Benchmark for PbAl2Si2O8 (C2/c)

Bulk modulus: measured: 76.4 GPa (monoclinic feldspar, single crystal, 300 K, single-crystal XRD in diamond-anvil cell) | calculated: r²SCAN 75 GPa